Simulation summary

Calculations on MgBe$_{13}$Te$_{14}$ (P3) (temperature: 300) with Boltzmann equation in r2SCAN yield an average κ$_{L}$ at 300 K (BTE, r2SCAN) of 24.13 W m-1 K-1, a r2SCAN phonon thermal conductivity κ$_{ph}$ in the direction of poorest heat conduction at 300 K of 20.6 W m-1 K-1, a max-to-min anisotropy ratio of the phonon thermal conductivity at 300 K from r²SCAN BTE calculations of 1.52 and a mean phonon Γ/ω at 300 K (r2SCAN BTE) of 0.41 %.

When KAuS (Cmcm) is measured, the volume is 26.89 Å³/atom (diffraction). With r2SCAN+rVV10, we obtain for KAuS (Cmcm) an atomic volume of 26.3 Å^3/atom.

Calculations on NaLiCa$_{4}$Sb$_{2}$O$_{2}$ (P4/mmm) with r2SCAN+rVV10 yield a magnetization M of 0.00 μ_B/atom.

With r2SCAN+rVV10, we obtain for LiMg$_{4}$Pd$_{4}$GeSb$_{3}$ (R3m) an atomic volume of 18.9 Å^3/atom.

Calculations on YZrIn (P6$_{3}$/mmc) with r2SCAN yield an incompressibility of 73 GPa.

Calculations on CaSn$_{2}$(OH)$_{6}$ (R$\bar{3}$) with HSE06 with spin-orbit coupling where it matters, averaged at 300 K, over all directions yield an average effective mass of holes with the HSE06 hybrid functional of 1.23 m_0.

Calculations on KLaCd$_{2}$Te$_{2}$S$_{2}$(11$\bar{2}$2) (P$\bar{3}$m1) with r2SCAN+rVV10 yield a surface energy of 0.55 J m-2.

Calculations on Zr$_{3}$GeO$_{8}$(105) (I$\bar{4}$2m) with r2SCAN yield a surface energy of 1.57 J m-2.

Calculations on Ba$_{2}$In$_{4}$AsP$_{3}$ (P3m1) with r2SCAN+rVV10 yield a formation energy per atom of -0.77 eV atom⁻¹.

Calculations on YGe$_{2}$Si$_{6}$O (R$\bar{3}$m) (temperature: 300) with r2SCAN yield a κ$_{ph}$ ∥ c (300 K, BTE, r2SCAN) of 8.68 W m-1 K-1.

With Boltzmann equation in r2SCAN, we obtain for KSnSb (P3m1) (temperature: 300) an average κ$_{L}$ at 300 K (BTE, r2SCAN) of 2.08 W m-1 K-1, a minimum principal component of κ$_{ph}$(300 K) from the BTE at the r²SCAN level of 1.53 W m-1 K-1, a max-to-min anisotropy ratio of the phonon thermal conductivity at 300 K from r²SCAN BTE calculations of 1.53, a mean phonon Γ/ω at 300 K (r2SCAN BTE) of 2.75 % and a r2SCAN BTE coherent share of κ$_{lat}$ at 300 K of 2.57 %.

Calculations on Li$_{3}$Y$_{3}$Mo$_{2}$O$_{12}$ (Ia$\bar{3}$d) (temperature: 300, mass of: Y, mass: 175.0) with Boltzmann equation in PET-MAD, on a structure that the potential relaxed and DFT didn't, with Y's mass set to 175 yield a proportion of lattice thermal conductivity due to intermode tunnelling at 300 K (Boltzmann transport, ML interatomic potential, modified mass for one element) of 29.29 %, a proportion of heat-carrying phonon scattering due to 4-phonon interactions at 300 K (Peierls-Boltzmann equation, machine-learning force field, one element assigned a different mass) of 4.9 %, a mean free path above which phonons carry half of the heat at 300 K (Boltzmann transport equation, machine-learned potential, altered mass for one element) of 64.1 nm, an a-axis phonon thermal conductivity κ$_{ph}$ at T = 300 K (Boltzmann transport, machine-learned force field, one element's mass artificially changed) of 2.97 W m-1 K-1, a lattice thermal conductivity along the b axis at 300 K from the Boltzmann transport equation using a machine-learning potential with the atomic mass of one element changed of 2.97 W m-1 K-1 and a c-axis κ$_{L}$ at 300 K (MLIP, phonon BTE, one element's mass modified) of 2.97 W m-1 K-1.

With MPB, on r2SCAN+rVV10 with the gap of HSE06, we obtain for ordered In$_{2}$Te$_{3.5}$Se$_{1.5}$ (Pm) a minimum pitch between two waveguides at 1550 nm of 917 nm.

Measurements on MoB2 (hexagonal, P6/mmm) find a density of 7.8 g/cm³. Measurements on MoB2 (phase not stated) find a cohesive energy of 446.1 kcal/mol, or 6.448 eV per atom (derived from the formation enthalpy). Calculations on MoB$_{2}$ (P6$_{3}$/mmc) with r2SCAN yield a calculated density of 6.84 g/cc, a cohesive energy per atom of 6.35 eV atom⁻¹ and a DOS(E$_{F}$) of 0.168 per eV per atom.

Calculations on Mg2GaAlO5 (Cc) with r2SCAN yield an atomic volume of 10.1 Å^3/atom.

With r2SCAN+U, we obtain for BiNi$_{2}$ScO$_{6}$ (R3) a calculated density of 6.83 g/cc and a decomposition energy ΔE$_{d}$ (compound minus competing phases) of 7 meV atom⁻¹.

Calculations on CuAlGeSiAs$_{4}$(102) (I$\bar{4}$) with r2SCAN (remark: may be polar) yield a surface energy of 0.81 J m-2.

With r2SCAN, we obtain for Ca$_{5}$Ir$_{3}$O$_{12}$ (P$\bar{6}$2m) a light transmittance τ$_{v}$ of a layer of thickness 10 nm under daylight illumination of 76 %, a plasmonic figure of merit −ε′/ε″ at 633 nm of 0.00, a R(633 nm) of 19 %, a reflectance contrast between polarisations at 633 nm of 3 points, a mean imaginary relative permittivity ε″ due to interband transitions in the 800–2500 nm range of 1.1 and a ⟨σ$_{abs}$⟩/V over the 700–1350 nm band for a small sphere in H₂O of 2.0 μm² per μm³.

Calculations on Mg6Ge2C3 (Immm) (temperature: 300) with Boltzmann equation in PET-MAD, on a structure that the potential relaxed and DFT didn't yield an avg. phonon linewidth/frequency (300 K, BTE, ML potential) of 2.08 %, a coherence fraction κ$_{C}$/κ$_{L}$ at 300 K (MLIP, BTE) of 14.90 %, a τ$_{4ph}$⁻¹/τ$_{tot}$⁻¹ for heat-carrying phonons at T = 300 K (machine-learned potential, Boltzmann equation) of 7.3 % and a Λ$_{50}$ at 300 K (phonon BTE, MLIP) of 46.0 nm.

Calculations on Mn2GeTe4 (Pnma) with r2SCAN yield a magnetization M of 0.00 μ_B/atom.

Calculations on NiCu$_{5}$Be$_{7}$(10$\bar{1}$1) (R3m) (no spin) with r2SCAN yield a surface energy of 2.29 J m-2.

With DD-r2SCANH with spin-orbit coupling, we obtain for GaRhSe$_{3}$ (R3m) a calculated energy band gap of 1.15 eV.

With r2SCAN, we obtain for the (101) surface of V2C (P42/mnm) a surface energy of 2.82 J m-2.

With HSE06, we obtain for ZnGaGeN$_{3}$ (C222$_{1}$) a κ$_{ph}$(300 K) along a from HSE06 Boltzmann transport calculations of 70.18 W m-1 K-1, a lattice thermal conductivity κ$_{b}$ at 300 K from HSE06 BTE calculations of 74.07 W m-1 K-1, a phonon thermal conductivity along c at 300 K from Boltzmann transport calculations with the HSE06 hybrid functional of 81.29 W m-1 K-1, a phonon mean-free-path at a normalised accumulated thermal conductivity of 0.5 at 300 K (Peierls–Boltzmann equation, HSE06) of 368.0 nm, an average isotopically pure lattice thermal conductivity at 300 K (BTE, HSE06) of 82.93 W m-1 K-1 and a relative weight of the four-phonon channel in the scattering of phonons that carry heat, from HSE06-based Boltzmann transport at 300 K of 3.0 %.

Calculations on CrPd$_{2}$ (Immm) with r2SCAN yield a largest atom-resolved magnetic moment of 3.31 μ_B, a J$_{s}$ of 0.00 T, an abs((N_↑ − N_↓)/(N_↑ + N_↓)) at E$_{F}$ of 0.00 % and an energy of the lowest non-ferromagnetic order relative to the ferromagnetic state of -322 meV per magnetic atom.

With r2SCAN, we obtain for ZnSc$_{8}$Hf$_{6}$N$_{15}$ (R3m) an atomic volume of 11.5 Å^3/atom.

With r2SCAN+U, we obtain for Pb$_{2}$MgMoO$_{6}$ (Fm$\bar{3}$m) an incompressibility of 146 GPa.

Measurements on FeSi2 (P4/mmm) find a bulk modulus of 182 GPa (α). Calculations on alpha-FeSi$_{2}$ with r2SCAN yield an incompressibility of 197 GPa.

Calculations on In7SnO12 (R-3) with r2SCAN yield a 300 K resistivity of 8-nm-wide square nanowires calculated with the r²SCAN functional of 73.1 uOhm cm.

Calculations on WTeSe (C2/m) with HSE06+D3 yield a magnetization M of 0.00 μ_B/atom.

With r2SCAN+rVV10, we obtain for Zn$_{7}$Al$_{2}$O$_{14}$H$_{14}$Br$_{6}$F$_{4}$ (P$\bar{1}$) a rigidity modulus of 11 GPa and a Young's modulus of elasticity of 30 GPa.

When Cu3Ge (ε1 (orthorhombic), Pmmn) is measured, the work function is 4.47 eV (film, epitaxial on c-plane sapphire, twinned, average over surface, KPFM). Calculations on the (211) surface of Cu3Ge (Fm-3m) with r2SCAN yield a WF of 4.71 eV.